r2SCAN+D4 predicts that orthorhombic KGaOTe (Pmm2) has a density of states within about 0.2 eV of the Fermi level of 0.180 states/eV per atom and a mean Fermi velocity of 10.05 10⁵ m/s.

MS1 predicts that triclinic C18H4I4N4S4 (P-1) (at 2 GPa) (remark: doubtful) has a mean electron mass of 1.20 m_e.

r2SCAN+D3(BJ) gives B5P2AsSb2 (Imm2) a hole mass (harmonic mean over directions) of 0.230 m_e.

rMS-RPBEl gives Sc4RuCo3 (P4/mmm) (remark: doubtful: the k-mesh, or the interpolation on it, may be too coarse) a density of states within about 0.2 eV of the Fermi level of 0.334 states/eV per atom.

r2SCANh gives hexagonal CmCl3 (P6_3/m) a net moment of 1.75 μB/atom.

SevenNet-l3i5 (machine-learned potential) gives tetragonal MoRu2Ni (P4/mmm) (+0.8% uniaxial strain along [100]) an energy relative to the unstrained cell of 0.527 meV/atom and a uniaxial stress, positive in tension of 1.557 GPa.

HSE06@PBE gives monoclinic ordered Ga0.375Al0.625As (Cm) a computed band gap of 1.80 eV.

GGA-PBEsol gives orthorhombic CdZn2STe2 (C222) (remark: without LO-TO splitting) a top optical phonon of 247 cm-1.

r²SCAN gives HfTiC (R3m) a volume of 15.0 Å³/atom.

HSE gives hexagonal CaF2 (calcium fluoride) (P6_3/mmc) (at 8 GPa) a volume of 11.2 Å³/atom. In the lab, CaF2 (Fm-3m) at ambient pressure shows a volume of 13.50 Å³/atom (100 K, diffraction).

r²SCAN gives CoPt3Mn4 (C2/m) (remark: not the ground state) a density of states within about 0.2 eV of the Fermi level of 0.634 states/eV per atom, a spin polarisation near the Fermi level of -49.06 % and a largest spin moment on one atom of 3.919 μB.

HSE gives monoclinic PbAg2IrF8 (P2/m) a largest spin moment on one atom of 0.805 μB.

PBEsol+DMFT predicts that cubic Pd7Pb (Fm-3m) (at 8 GPa) has a largest lasting moment of a d shell in the paramagnet of 0.075 μB, a largest instantaneous moment of a d shell of 0.710 μB and a mass enhancement of the quasiparticles of 1.129.

GGA-PBEsol gives tetragonal Ti6ZnSn (P4/mmm) (-0.75% biaxial strain in the (001) plane) a density of states within about 0.2 eV of the Fermi level of 1.006 states/eV per atom, an energy relative to the unstrained cell of 1.110 meV/atom and a mean in-plane stress, positive in tension of -1.246 GPa.

r2SCAN+rVV10 gives tetragonal Pt8Li (I4/mmm) a volume of 14.7 Å³/atom.

HSE predicts that CoPtNi6 (P-6m2) (remark: doubtful: the cell isn't fully relaxed) has a net moment of 1.04 μB/atom.